DFT results

With r2SCAN+rVV10, we obtain for orthorhombic BiAuO(SO4) (Pbca, #61) an average volume per atom of 15.7 Å³/atom.

Calculations on tetragonal CsRb2TlAt4 (P4/mmm, #123) with r2SCAN+rVV10 yield an average volume per atom of 44.4 Å³/atom.

Calculations on orthorhombic Y2Mn3P4 (Cmc21, #36) with r2SCAN+rVV10 yield an average volume per atom of 19.9 Å³/atom.

Calculations on CoP3 (Im-3) with r2SCAN yield an average volume per atom of 14.2 Å³/atom. Experimentally, it has a volume of 14.33 Å³/atom (diffraction).

Calculations on monoclinic Y3In5S12 (P2/c, #13) with r2SCAN yield an average volume per atom of 27.5 Å³/atom.

Calculations on MgMnScO4 (P4/nmm) with r2SCAN+U yield an average volume per atom of 10.8 Å³/atom.

Calculations on tetragonal TmFe8Si4 (I4/mmm, #139) with r2SCAN yield an average volume per atom of 12.6 Å³/atom.

With r2SCAN+rVV10, we obtain for monoclinic GeSb2O7 (P21/c, #14) an average volume per atom of 10.7 Å³/atom.

With r2SCAN, we obtain for RhOF (Pnma) an average volume per atom of 12.1 Å³/atom.

Calculations on Mn2IrAl (P4/mmm) with r2SCAN yield an average volume per atom of 13.9 Å³/atom.

Calculations on trigonal CoTi2Te5 (P-31m, #162) with r2SCAN+rVV10 yield an average volume per atom of 24.4 Å³/atom.

Calculations on tetragonal copper monoxide (P4/mbm, #127) with r2SCAN+U yield an average volume per atom of 10.2 Å³/atom. Experiment gives CuO (C2/c) a volume of 10.13 Å³/atom (diffraction).

With B3LYP, we obtain for trigonal Ta3N3SeS2 (P-31m, #162) an average volume per atom of 25.7 Å³/atom.

Calculations on CaZrTa2O6 (Pmmm) with r2SCANh yield an average volume per atom of 12.4 Å³/atom.

Calculations on hexagonal CuMgCrTe3 (P-6c2, #188) with r2SCAN+rVV10 yield an average volume per atom of 24.4 Å³/atom.

With r2SCAN, we obtain for BaNi2Al (P6/mmm) an average volume per atom of 23.0 Å³/atom.

Calculations on monoclinic La3As4 (P21/m, #11) with r2SCAN+rVV10 yield an average volume per atom of 27.8 Å³/atom.

Calculations on monoclinic GeNbSb2O5 (P21, #4) (spin-restricted) with r2SCAN+rVV10 yield an average volume per atom of 15.5 Å³/atom.

With r2SCAN, we obtain for orthorhombic CoAl2Si (Cmc21, #36) an average volume per atom of 13.4 Å³/atom.

With r2SCAN+rVV10, we obtain for monoclinic La2GeTe4 (Cc, #9) an average volume per atom of 32.1 Å³/atom.

Calculations on trigonal AuGeNbO5 (P3, #143) with r2SCAN yield an average volume per atom of 12.0 Å³/atom.

Calculations on Cu2ZnAs2 (P-421m) with r2SCAN+rVV10 yield an average volume per atom of 17.1 Å³/atom.

With r2SCAN, we obtain for Ti4RuGe (C2/m) an average volume per atom of 15.8 Å³/atom.

With r2SCAN, we obtain for cubic ruthenium tetraoxide (I-43m, #217) an average volume per atom of 18.0 Å³/atom.

With r2SCAN, we obtain for tetragonal CaGa5Si3 (P4/nmm, #129) an average volume per atom of 21.1 Å³/atom.

With r2SCAN, we obtain for tetragonal Ti3Te2 (I4/mmm, #139) an average volume per atom of 22.9 Å³/atom.

With r2SCAN+U, we obtain for monoclinic CaMn(PO4)2 (C2/m, #12) an average volume per atom of 11.6 Å³/atom.

Calculations on LiFeS2 (R3m) with r2SCANh yield an average volume per atom of 20.0 Å³/atom.

With r2SCAN, we obtain for tetragonal niobium dioxide fluoride (P42/m, #84) an average volume per atom of 17.1 Å³/atom.

With r2SCAN+rVV10, we obtain for monoclinic MgCr2ZrTe5 (Cm, #8) an average volume per atom of 25.9 Å³/atom.

Calculations on orthorhombic dicobalt arsenide (Pnma, #62) with r2SCAN yield an average volume per atom of 12.1 Å³/atom. As measured, Co2As (P-62m) has a volume of 12.40 Å³/atom (diffraction).

With r2SCAN, we obtain for cubic Co8Ni15B6 (Fm-3m, #225) an average volume per atom of 9.5 Å³/atom.